DFT results

We ran r2SCAN on Zr4AlC2S in P-6m2, hexagonal and found that its a-axis resistivity at 300 K is 21 μΩ cm and its ρc(300 K) is 56 μΩ cm.

We ran r2SCAN on DyNi4B in P6/mmm, hexagonal and found that its a-axis resistivity at 300 K is 29 μΩ cm and its ρc(300 K) is 10 μΩ cm.

We ran r2SCAN on palladium silicide (Pd2Si) in Pnma, orthorhombic and found that its a-axis resistivity at 300 K is 18 μΩ cm, its resistivity ρb at T = 300 K is 16 μΩ cm and its ρc(300 K) is 20 μΩ cm. In the lab, Pd2Si (Fe2P type, P-62m) shows a resistivity of 13.7 μΩ cm (single crystal, along c, 298 K). In the lab, Pd2Si (P-62m) shows a resistivity of 18.91 μΩ cm (single crystal, in the basal plane, 293 K).

We ran PBEsol on Co5Ni in P-62m, hexagonal and found that its a-axis resistivity at 300 K is 2.2 μΩ cm and its ρc(300 K) is 3.7 μΩ cm.

We ran r2SCAN on YPtSn in P-62m, hexagonal and found that its a-axis resistivity at 300 K is 45 μΩ cm and its ρc(300 K) is 18 μΩ cm.

We ran r2SCAN on TiCuGe in Pnma, orthorhombic and found that its a-axis resistivity at 300 K is 40 μΩ cm, its resistivity ρb at T = 300 K is 80 μΩ cm and its ρc(300 K) is 67 μΩ cm.

We ran r2SCAN on CaAg8Zn4 in I4/mmm, tetragonal and found that its a-axis resistivity at 300 K is 8.6 μΩ cm and its ρc(300 K) is 7.9 μΩ cm.

When BaSn3 in P63/mmc, hexagonal is calculated with r2SCAN, the a-axis resistivity at 300 K is 110 μΩ cm and the ρc(300 K) is 19 μΩ cm. In experiments on it, the resistivity is 200 μΩ cm (single crystal, 300 K, four-probe).

We ran r2SCAN on ScCu2Si2 in I4/mmm and found that its a-axis resistivity at 300 K is 9.4 μΩ cm and its ρc(300 K) is 11 μΩ cm.

When Co3Pt5 in P4/mmm, tetragonal is calculated with PBEsol, the a-axis resistivity at 300 K is 4.0 μΩ cm and the ρc(300 K) is 5.7 μΩ cm.

We ran r2SCAN on MgZr2 in R-3m and found that its a-axis resistivity at 300 K is 42 μΩ cm and its ρc(300 K) is 230 μΩ cm.

We ran r2SCAN on CaAu2Si2 in I4/mmm, tetragonal and found that its a-axis resistivity at 300 K is 16 μΩ cm and its ρc(300 K) is 10 μΩ cm.

We ran r2SCAN on YRu2Ge2 in I4/mmm, tetragonal and found that its a-axis resistivity at 300 K is 27 μΩ cm and its ρc(300 K) is 14 μΩ cm.

We ran PBEsol+SOC on zirconium tin carbide MAX phase in P63/mmc, hexagonal and found that its a-axis resistivity at 300 K is 15 μΩ cm and its ρc(300 K) is 29 μΩ cm.

When ordered W0.75Mo0.25 in I4/mmm, tetragonal is calculated with PBEsol+SOC, the a-axis resistivity at 300 K is 5.9 μΩ cm and the ρc(300 K) is 6.7 μΩ cm.

When Ti2Si in I4/mcm, tetragonal is calculated with r2SCAN, the a-axis resistivity at 300 K is 35 μΩ cm and the ρc(300 K) is 18 μΩ cm.

When YCo2B2 in I4/mmm, tetragonal is calculated with r2SCAN, the a-axis resistivity at 300 K is 15 μΩ cm and the ρc(300 K) is 9.6 μΩ cm.

We ran PBEsol+SOC on HfTiN2 in I41/amd and found that its a-axis resistivity at 300 K is 20 μΩ cm and its ρc(300 K) is 24 μΩ cm.

We ran r2SCAN on MgPd6Bi in P4/mmm, tetragonal and found that its a-axis resistivity at 300 K is 18 μΩ cm and its ρc(300 K) is 22 μΩ cm.

We ran r2SCAN on CaIrSn2 in Cmcm, orthorhombic and found that its a-axis resistivity at 300 K is 16 μΩ cm, its resistivity ρb at T = 300 K is 35 μΩ cm and its ρc(300 K) is 21 μΩ cm.

We ran r2SCAN on C40 tantalum disilicide in P6422, hexagonal and found that its a-axis resistivity at 300 K is 37 μΩ cm and its ρc(300 K) is 20 μΩ cm. Measurements on it find a resistivity of 40.1 μΩ cm (CrSi2 type, single crystal, in the basal plane, 298 K) and a resistivity of 20.2 μΩ cm (single crystal, along c, 293 K).

We ran PBEsol on EuGa2Al2 in I4/mmm, tetragonal and found that its a-axis resistivity at 300 K is 18 μΩ cm and its ρc(300 K) is 27 μΩ cm.

When NdRhSi3 in I4mm is calculated with r2SCAN, the a-axis resistivity at 300 K is 28 μΩ cm and the ρc(300 K) is 35 μΩ cm.

When LuPtIn in P-62m, hexagonal is calculated with r2SCAN, the a-axis resistivity at 300 K is 54 μΩ cm and the ρc(300 K) is 21 μΩ cm.